Calculated properties

At the DFT (PBEsol) level, siderite (FeCO3) (R-3c) shows a spin moment of Fe of 3.31 μB. When it is measured, the ordered moment is 5 μB (calcite type, for Fe, neutron diffraction).
According to BEEF-vdW, beta-NaFeO2 has a spin moment of Fe of 3.35 μB. In experiments on it, the ordered moment is 4.2 μB (β, for Fe, 290 K).
At the AM05 level, hexagonal Fe2P shows a spin moment of Fe of 1.67 μB. Experimentally, it has an ordered moment of 1.7 μB (single crystal, for Fe, 77 K, polarized neutron diffraction at liquid-nitrogen temperature).
According to vdW-DF2, PbFeO(BO3) (Pnma) has a spin moment of Fe of 3.43 μB.
According to DFT (PBEsol), CuFeSe2 (P-42m) has a spin moment of Fe of 2.49 μB.
At the revPBE+D3 level, L12-ordered Fe3Pt shows a spin moment of Fe of 2.69 μB and a spin moment of Pt of 0.39 μB. Experimentally, it has an ordered moment of 2.7 μB (ordered fcc, for Fe) and an ordered moment of 0.5 μB (ordered fcc, for Pt).
According to DFT-LDA, L10 FePt (P4/mmm) has a spin moment of Fe of 2.68 μB and a spin moment of Pt of 0.00 μB. Experiment gives FePt (P4/mmm) an ordered moment of 2.8 μB (for Fe, by neutron diffraction, on a bulk sample).
At the PBE0 level, szomolnokite (FeSO4·H2O) (C2/c) shows a spin moment of Fe of 3.48 μB.
At the r2SCAN0 level, cubic FeGe shows a spin moment of Fe of 3.10 μB. Experiment gives FeGe (P213) an ordered moment of 1 μB (cubic B20, for Fe, quoted from earlier work).
According to DFT (PBE), SrFe2As2 (I4/mmm) has a spin moment of Fe of 1.86 μB. As measured, SrFe2As2 (I4/mmm) has an ordered moment of 0.94 μB (for Fe).
According to r2SCAN0, filled skutterudite PrFe4P12 (remark: 4f moments left out) has a spin moment of Fe of 0.22 μB.
According to r2SCANh, berthierite (FeSb2S4) (Pnma) has a spin moment of Fe of 3.50 μB.
According to rVV10, Fe2MnGa (Fm-3m) has a spin moment of Fe of 0.00 μB and a spin moment of Mn of 2.17 μB.
At the HSEsol level, chalcopyrite AgFeSe2 (I-42d) shows a spin moment of Fe of 3.68 μB.
At the HSE06 hybrid DFT level, spinel FeCr2S4 shows a spin moment of Fe of 3.45 μB and a spin moment of Cr of 2.80 μB. Measurements on FeCr2S4 (Fd-3m) find an ordered moment of 3.69 μB (for Fe, 4 K, neutron powder diffraction) and an ordered moment of 2.9 μB (for Cr, 4.2 K, neutron powder diffraction).
At the vdW-DF-cx level, L12 FePt3 (Pm-3m) shows a spin moment of Fe of 3.30 μB and a spin moment of Pt of 0.15 μB. Experiment gives FePt3 (Pm-3m) an ordered moment of 3.3 μB (for Fe).
According to rev-vdW-DF2, rutile-type FeF2 has a spin moment of Fe of 3.30 μB. Measurements on FeF2 (P42/mnm) find an ordered moment of 3.93 μB (rutile, single crystal, for Fe, high-energy nonresonant magnetic x-ray diffraction).
According to r2SCANh, D03 Fe3Al has a spin moment of Fe of 2.97 μB. In experiments on it, the ordered moment is 2.18 μB (DO3, for Fe, 300 K, Fe_II site, spin moment, corrected to perfect atomic order).
At the vdW-DF3-opt2 level, Fe3Al2Si3O12 (Ia-3d) shows a spin moment of Fe of 3.45 μB.
At the B3LYP level, Bi2Fe4O9 (Pbam) shows a spin moment of Fe of 3.93 μB and a spin moment of O of 0.20 μB. In experiments on Bi2Fe4O9 (Pbam), the ordered moment is 3.52 μB (single crystal, for Fe, 15 K, single-crystal neutron diffraction).
At the r2SCAN+D4 level, kagome Fe3Sn2 (R-3m) shows a spin moment of Fe of 2.61 μB. Experiment gives it an ordered moment of 2.02 μB (rhombohedral, for Fe, 4.2 K).
At the HSE06+D3 level, barium hexaferrite (BaFe12O19) (remark: D3 may have made this false) shows a spin moment of Fe of 3.99 μB and a spin moment of O of 0.39 μB. In experiments on BaFe12O19 (P63/mmc), the ordered moment is 4.27 μB (single crystal, for Fe, 4 K, single-crystal neutron diffraction).
At the optB88-vdW level, D03 Fe3Ga (Fm-3m) shows a spin moment of Fe of 2.42 μB. In experiments on it, the ordered moment is 1.7 μB (for Fe).
According to r2SCAN+D4, KFeO2 (Pbca) has a spin moment of Fe of 3.49 μB. Measurements on it find an ordered moment of 3.91 μB (for Fe, neutron powder diffraction).
According to vdW-DF3-opt2, BaFeSi4O10 (P4/ncc) has a spin moment of Fe of 3.31 μB.
According to revPBE+D3, tetragonal FeTe (P4/nmm) has a spin moment of Fe of 2.06 μB. As measured, it has an ordered moment of 2.3 μB (for Fe, approximate).
According to HSE06 hybrid DFT, awaruite (FeNi3) has a spin moment of Fe of 3.56 μB and a spin moment of Ni of 1.00 μB. Measurements on it find an ordered moment of 2.75 μB (for Fe, neutron diffraction) and an ordered moment of 0.65 μB (for Ni, neutron diffraction).
At the LAK level, lanthanum orthoferrite (LaFeO3) shows a spin moment of Fe of 3.90 μB. Experimentally, LaFeO3 (Pnma) has an ordered moment of 4.4 μB (for Fe, at 110 K, by neutron diffraction, on a polycrystal).
At the RPBE level, orthorhombic LuFeO3 (Pnma) shows a spin moment of Fe of 3.60 μB. In experiments on LuFeO3 (P63cm), the ordered moment is 2.84 μB (for Fe, 6 K, neutron diffraction).
According to PBE+D3, brownmillerite-type Ca2Fe2O5 has a spin moment of Fe of 3.45 μB. Experimentally, Ca2Fe2O5 (Pnma) has an ordered moment of 4.5 μB (for Fe, 4.2 K).
According to optB88-vdW, Heusler Fe2MnSi has a spin moment of Fe of 0.56 μB and a spin moment of Mn of 2.47 μB. Experiment gives Fe2MnSi (Fm-3m) an ordered moment of 2.3 μB (L2_1 full Heusler, for Mn, neutron diffraction).
According to revPBE, FeBr2 (P-3m1) (remark: it relaxed far from the starting structure) has a spin moment of Fe of 3.52 μB. Experimentally, FeBr2 (P-3m1) has an ordered moment of 4.4 μB (CdI2 type, for Fe, extrapolated to 0 K).